First-principles data

Calculations on a two-dimensional crystal of Ga6Te3Se2S with LDA (remark: doubtful) yield an E_vac − E_VBM of 5.11 eV.
Calculations on a two-dimensional crystal of SnSSe with HSE06 (remark: doubtful) yield an E_vac − E_VBM of 6.63 eV.
Calculations on the (010) surface of InGaPAs (Pm) (10.2 Å film) with PBEsol yield an E_vac − E_VBM of 5.07 eV.
Calculations on CdZnS2 (11-20) (P3m1) (9.8-Å-thick slab) with PBEsol yield an E_vac − E_VBM of 6.07 eV.
Calculations on the (10-10) surface of MgCd2O3 (P-3m1) (5.6 Å film) with PBE yield an E_vac − E_VBM of 5.55 eV.
In experiments on GaN (P63mc), the ionisation energy is 7.5 eV (p-type; sum of electron affinity and band gap). Calculations on zinc blende gallium(III) nitride (110) (7.9-Å-thick slab) with LDA yield an E_vac − E_VBM of 6.07 eV.
With optB86b-vdW, we obtain for a two-dimensional crystal of GeBiSbTe4 (R3m) (1-layer-thick film) (remark: doubtful) an E_vac − E_VBM of 5.34 eV.
Calculations on a two-dimensional crystal of chromium silicon tritelluride (R-3) (1-layer-thick film) with HSE06 yield an E_vac − E_VBM of 5.22 eV.
With PBEsol, we obtain for the (100) surface of In3Ga2AlP6 (C2) (12.0 Å film) an E_vac − E_VBM of 5.39 eV.
Calculations on the (110) surface of rock-salt CaO (Fm-3m) (13.3 Å film) with r2SCAN yield an E_vac − E_VBM of 3.74 eV.
Calculations on monoclinic GaAlO3 (100) (11.8-Å-thick slab) with PBE yield an E_vac − E_VBM of 6.81 eV.
With PBE, we obtain for the (11-20) surface of SnCdTe2 (R-3m) (8.9 Å film) an E_vac − E_VBM of 4.60 eV.
Calculations on tetragonal potassium hydrogen fluoride (100) (14.0-Å-thick slab) with r2SCAN yield an E_vac − E_VBM of 8.66 eV.
With HSE06, we obtain for MgZnSe2 (11-20) (P3m1) (8.2-Å-thick slab) an E_vac − E_VBM of 6.69 eV.
With PBE+D3(BJ), we obtain for rubidium bromide (110) (Pm-3m) (5.6-Å-thick slab) an E_vac − E_VBM of 5.30 eV.
Measurements on GeSe (orthorhombic layered, Pnma) find an ionisation energy of 5.48 eV (XPS). Calculations on a two-dimensional crystal of rhombohedral germanium monoselenide (2-layer stack) with rev-vdW-DF2 (remark: doubtful) yield an E_vac − E_VBM of 4.65 eV.
With HSE06@PBE, we obtain for a two-dimensional crystal of WSSe (R3m) (3-layer stack) (remark: doubtful) an E_vac − E_VBM of 3.95 eV.
Calculations on a Pb substitutional on Ga in a sheet of AlGaTe2 (dopant: Pb, 20%) with HSE06@PBE (remark: doubtful) yield an E_vac − E_VBM of 4.66 eV.
Calculations on a two-dimensional crystal of W2Te3S with RPBE (remark: doubtful) yield an E_vac − E_VBM of 4.53 eV.
With PBE, we obtain for the (110) surface of CdO (F-43m) (5.5 Å film) an E_vac − E_VBM of 5.59 eV.
With PBE0@PBE, we obtain for Zn2PI (11-20) (P3m1) (6.0-Å-thick slab) an E_vac − E_VBM of 6.48 eV.
Calculations on the (010) surface of BaAg2TiSe4 (I222) (7.5 Å film) with PBEsol yield an E_vac − E_VBM of 5.61 eV.
As measured, PbS (Fm-3m) has an ionisation energy of 5 eV (photoemission threshold). With AM05, we obtain for B1 lead sulphide (001) (9.0-Å-thick slab) an E_vac − E_VBM of 4.37 eV.
Calculations on CdHgZnSe3 (11-20) (P3m1) (8.4-Å-thick slab) with HSE06 yield an E_vac − E_VBM of 6.15 eV.
Calculations on MgZnO2 (11-20) (P3m1) (9.8-Å-thick slab) with BLYP yield an E_vac − E_VBM of 5.51 eV.
With PBE, we obtain for InGaSb2 (11-20) (P3m1) (6.8-Å-thick slab) an E_vac − E_VBM of 4.89 eV.
With PBE, we obtain for CdHgZn3S5 (11-20) (R3m) (7.8-Å-thick slab) an E_vac − E_VBM of 5.99 eV.
Calculations on the (11-20) surface of ZnSiN2 (R3m) (9.2 Å film) with PBE yield an E_vac − E_VBM of 5.41 eV.
With r2SCAN, we obtain for a (101) slab of cooperite (platinum monosulfide) (12.1-Å-thick slab) an E_vac − E_VBM of 5.59 eV.
When SnO (P4/nmm) is measured, the ionisation energy is 4.65 eV (film, p-type, measured in air, photoelectron spectroscopy in air). Calculations on a two-dimensional crystal of α-stannous oxide (P4/nmm) (1-layer-thick film) with PBE+D3 yield an E_vac − E_VBM of 5.29 eV.
With PBEsol, we obtain for La2CdSnO6 (001) (P21/c) (6.0-Å-thick slab) an E_vac − E_VBM of 5.54 eV.
Calculations on wurtzite cuprous chloride (11-20) (P63mc) (3.8-Å-thick slab) with PBE+D3(BJ) yield an E_vac − E_VBM of 4.83 eV.